Simulation summary

At the DFT (PBE) level, L10 AuCu (remark: doubtful: it includes the strain energy of another functional's geometry) shows a heat of formation of -0.02 eV/atom. In experiments on it, the formation enthalpy is -18 kJ/mol (at 320 K, by liquid tin solution calorimetry). According to DFT (PBE), AlAs5Ga2In2 (R3m) has a heat of formation of -0.30 eV/atom. At the DFT-LDA level, AsGa2P (Pm) (remark: doubtful: it includes the strain energy of another functional's geometry) shows a heat of formation of -0.35 eV/atom. According to DFT (PBEsol), La9Pd4Pt2 (P1) has a heat of formation of -0.71 eV/atom. According to DFT-LDA, B2FeNi (Pmc2_1) (remark: doubtful: it includes the strain energy of another functional's geometry) has a heat of formation of -0.45 eV/atom. At the PBE+D3(BJ) level, O4SiSn (C2) shows a heat of formation of -1.90 eV/atom. According to rev-vdW-DF2, a sheet of SnGeSe4 (P2/m) (1 layer) (remark: doubtful: it includes the strain energy of another functional's geometry) has a heat of formation of -0.16 eV/atom. At the DFT (PBEsol) level, Pt6Ag5Au (I4/mmm) shows a heat of formation of -0.01 eV/atom. According to PET-MAD-S 1.6 (machine-learned potential), FH3MgZn (Cm) has a heat of formation of -0.81 eV/atom. At the r2SCAN+D3(BJ)-ATM level, Bi3SbTe6 (Cm) (remark: doubtful: it includes the strain energy of another functional's geometry) shows a heat of formation of -0.22 eV/atom. According to r2SCAN meta-GGA, GaInO3 (R-3) (remark: doubtful: it includes the strain energy of another functional's geometry) has a heat of formation of -1.96 eV/atom. At the PBE+D3(BJ) level, a nanosheet of BrPW (R3m) (1-layer slab) shows a heat of formation of 0.02 eV/atom.